Simulation summary

- Hg3S2Se (Cm), neutral Se vacancy, 36-atom cell: PBE0 computed widest gap near the Fermi level 1.869 eV, computed gap between filled and empty levels 1.869 eV
- gamma-GaSe (R3m), V substituting for Se (site 2 of 2), 1 in 14: LDA (remark: doubtful: the moment doesn't fit the electron count, so bands are partly filled on this k-mesh) computed widest gap near the Fermi level 0.346 eV, computed gap between filled and empty levels 0.000 eV; vs expt.: undoped GaSe (R3m): band gap 2.1 eV (Photoluminescence)
- Cu2ZnSnS4 (P-42c), neutral Zn interstitial, 32-atom cell: GW (G0W0 from HSE06) computed widest gap near the Fermi level 0.843 eV, computed gap between filled and empty levels 0.843 eV
- trigonal LiSrCrF6 (P312), neutral interstitial hydrogen (H_i), cell size N_atoms = 27: PBEsol computed widest gap near the Fermi level 0.922 eV, computed gap between filled and empty levels 0.554 eV
- tetragonal Ga2S2Te (I41md): HSE06 computed widest gap near the Fermi level 3.046 eV, computed gap between filled and empty levels 3.046 eV
- rhombohedral Li2MgZnN2 (R3m), neutral zinc antisite on the nitrogen site (Zn_N) (next to 4 Li, 3 Mg and 1 Zn), cell size N_atoms = 24: HSE06 (remark: doubtful) computed widest gap near the Fermi level 0.872 eV, net spin moment of the cell 1 μB
- LaTaO4 (Cmc21), Sn substituting for Ta, 1 in 4: HSE06 computed widest gap near the Fermi level 3.037 eV, computed gap between filled and empty levels 2.163 eV, net spin moment of the cell 1 μB, largest spin moment on one atom 0.770 μB
- W4S7Te (Pm), Br substituting for S (site 6 of 7), 1 in 28: HSE06+D3(BJ) (remark: doubtful: the k-mesh, or the interpolation on it, may be too coarse) computed widest gap near the Fermi level 0.992 eV
- KNaPb2Br6 (R3), neutral Br-on-Pb antisite (site 2 of 2), 30-atom cell: HSE06 computed widest gap near the Fermi level 2.444 eV, computed gap between filled and empty levels 0.000 eV
- monoclinic ZnAl4O7 (C2/c), neutral oxygen vacancy (V_O) (site 2 of 4), cell size N_atoms = 48: r2SCAN+rVV10 computed widest gap near the Fermi level 3.620 eV, computed gap between filled and empty levels 3.620 eV
- orthorhombic ordered In0.25Al0.75N (Amm2), neutral aluminum self-interstitial (Al_i), cell size N_atoms = 32: HSE06 computed widest gap near the Fermi level 1.875 eV, computed gap between filled and empty levels 0.000 eV
- monoclinic Ca2HgBr6 (C2/m): r2SCAN+D4 computed widest gap near the Fermi level 2.361 eV, computed gap between filled and empty levels 2.361 eV
- Cd2InSbO6 (R3): M11 computed widest gap near the Fermi level 8.336 eV, computed gap between filled and empty levels 8.336 eV
- orthorhombic CdHg2S2Se (Cmc21), phosphorus dopant on a sulfur site (P_S), 1 in every 12 substituted: HSE06 computed widest gap near the Fermi level 0.672 eV, computed gap between filled and empty levels 0.000 eV
- tetragonal Al3B2As5 (I-4m2): HISS computed widest gap near the Fermi level 1.569 eV, computed gap between filled and empty levels 1.569 eV
- triclinic ordered GaP0.5As0.5 (P1), neutral arsenic antisite on the phosphorus site (As_P) (site 2 of 4), cell size N_atoms = 32: HSE06 computed widest gap near the Fermi level 1.992 eV, computed gap between filled and empty levels 1.992 eV; vs expt.: undoped GaP0.5As0.5 (alloy, F-43m): band gap 2.0 eV (300 K)